formula; space group; method; remark; result; experiment
K2O; P-62m; r²SCAN+rVV10; -; "calculated density 2.74 g cm⁻³; decomposition energy ΔE_d (compound minus competing phases) 34 meV/atom; cohesive energy (E_coh) 2.75 eV/atom"; "K2O (Fm-3m): cohesive energy 185 kcal/mol (298 K); K2O (cubic, Fm-3m): density 2.32 g/cm³ (293 K, listed as specific gravity)"
KAuI2 (potassium diiodoaurate); P4/mbm, no. 127; DFT-PBEsol; -; magnetic moment 0.00 Bohr magnetons per atom; -
thallium rhenium oxide Tl3ReO5; I4mm, no. 107; G0W0 with spin-orbit coupling; -; calculated bandgap energy 3.09 eV; -
CuCdSeI; P-3m1; r²SCAN+D4; -; magnetic moment 0.00 Bohr magnetons per atom; -
NbNCl2; Imm2, no. 44; r²SCAN+rVV10; -; formation energy from the elements -1.11 eV/atom; -
Zr3GeO8; I-42m, no. 121; DFT-r2SCAN; -; "maximum thickness-extensional electromechanical coupling k_t² 6.1 %; d_33,max 31.8 pC/N; e_33,max 1.96 C m⁻²; highest e31,f of a substrate-clamped film 3.99 C m⁻²; g_33,max 104.7 mV m/N; (e31,f²/ε)_max 56.8 GPa"; -
lithium cobalt fluoride Li2CoF5; C2/m, no. 12; r²SCAN+U; -; "calculated density 3.16 g cm⁻³; decomposition energy ΔE_d (compound minus competing phases) 25 meV/atom"; -
rubidium tin bismuth hydride Rb3SnBiH2; R3m, no. 160; r²SCAN+rVV10; -; calculated bandgap energy 0.81 eV; -
strontium platinum arsenide SrPtAs; I41md, no. 109; DFT-r2SCAN; -; formation energy from the elements -1.16 eV/atom; -
AlAsO3 (aluminum arsenite); Pnma, no. 62; DFT-r2SCAN; -; magnetic moment 0.00 Bohr magnetons per atom; -
silver scandium fluoride AgScF4; P21/c, no. 14; the Bethe-Salpeter equation (on r²SCAN's bands); -; "lowest singlet exciton binding energy from the Bethe–Salpeter equation 1.834 eV; E(first bright exciton) − E(S_1) 1567 meV; total oscillator strength per unit volume of the lowest-energy bright exciton 0.16 per nm³; lowest bright exciton oscillator strength for optimally polarised light 0.5 per nm³; exciton singlet–triplet splitting 404.4 meV"; -
CaCoAsF; P4/nmm; DFT-r2SCAN; -; V/N 15.4 Å³/atom; -
Hf2BTe MAX phase; -; DFT-r2SCAN; -; formation energy from the elements -0.86 eV/atom; -
suolunite (Ca2Si2O5(OH)2·H2O); Fdd2; DFT-r2SCAN; -; V/N 10.2 Å³/atom; volume 10.29 Å³/atom (diffraction)
C15 CaRh2; -; DFT-PBEsol; -; room-temperature resistivity 79.2 micro-ohm cm; -
ZnSn4O2(BO3)2; P-4; r²SCAN with independent particles and HSE06's gap, where absorption reaches 1 per μm; by direct transitions alone, 0.35 eV above the indirect gap; E(α = 1 μm⁻¹) 3.21 eV; -
rubidium copper zirconium sulfide Rb2Cu2ZrS4; C2/m, no. 12; a calculation of effective masses (r²SCAN on HSE06's structure, without spin-orbit coupling); -; "mean hole effective mass m_h* 0.91 m₀; conduction-band density of states effective mass 0.78 m₀; m*_e along the lightest axis 0.31 m₀; m*_e along the heaviest axis 2.57 m₀; energy separation to the next conduction band at the CBM 1.36 eV; hole DOS mass 2.23 m₀"; -
rock-salt VN; Fm-3m; DFT-r2SCAN; -; "largest local moment 1.05 Bohr magnetons; magnetic polarization J 0.00 T; unsigned degree of spin polarisation at E_F 0.0 %; magnetic energy difference ΔE = E_other − E_FM (lowest-energy other order) -141 meV per magnetic atom"; -
Zr-Nb-Ga compound Zr3NbGa2; P-3m1, no. 164; PBEsol with the coupling to phonons; -; electronic specific heat coefficient γ 20.63 mJ/(mol K²); -
Zn2GaTe2SeI; Cm, no. 8; DFT-r2SCAN; -; "calculated density 5.23 g cm⁻³; cohesive energy (E_coh) 2.62 eV/atom"; -
barium aluminum arsenide Ba3Al2As4; Pnma, no. 62; DFT-r2SCAN; -; V/N 29.5 Å³/atom; -
Y-Ni-Sn compound Y2Ni2Sn; Immm, no. 71; DFT-r2SCAN; -; "minimum plasma frequency over all directions 2.91 eV; ω_p (maximum over directions) 4.02 eV; rms electron velocity at the Fermi level 3.85 10⁵ m/s; ρλ product 16.0 10⁻¹⁶ Ω m²; minimum ρλ over the transport axes 13.8 10⁻¹⁶ Ω m²; resistivity × electron MFP, worst axis 22.2 10⁻¹⁶ Ω m²"; -
strontium niobium vanadium oxide SrNb2V2O11; Cm, no. 8; DFT-HSE06; -; calculated smallest direct band-gap energy E_g,dir 3.70 eV; band gap 2.01 eV (powder, UV-vis diffuse reflectance)
La2O2(CN2); Cmce; r²SCAN, of the electrons alone, at long wavelengths; -; "refraction index 2.080; n_max − n_min 0.192"; -